Within r²SCAN, rhombohedral KNbO3 (R3m) (remark: doubtful) is found to have an orientationally averaged effective hole mass (harmonic average) of 1.672 m₀. A two-dimensional (2D) nanosheet of Hf2S3Se was studied in revTPSS, where its electron affinity equals 5.1 eV. D03 Fe3Ga was studied in PBEsol, where its a-axis length equals 5.668 angstrom, its crystal density equals 8.656 g/cm^3 and its mean nearest-neighbour (NN) spacing equals 2.454 angstrom. In experiments on it, a = 5.812 Å. Within PBE, InGaO3 (R3c) is found to have an electron effective mass m* of 0.16 m₀. Within LDA, PbSnSSe (#25) is found to have a ΔE_f of -0.5 eV atom⁻¹. MgZr2O5 (Cmcm) (+0.75% biaxial strain in the (001) plane) was studied in PBEsol, where its strain energy equals 1.395 meV atom⁻¹ and its mean in-plane normal stress in the tension-positive convention equals 2.486 GPa. Hf2ZrVTe8 (#164) was studied in HSE06, where its largest on-site spin moment equals 1.879 μB. Sb2SSeI2 (Pmn21) was studied in MACE-MPA-0+D3(BJ) (machine-learned potential), where its ΔE_f equals -0.5 eV atom⁻¹.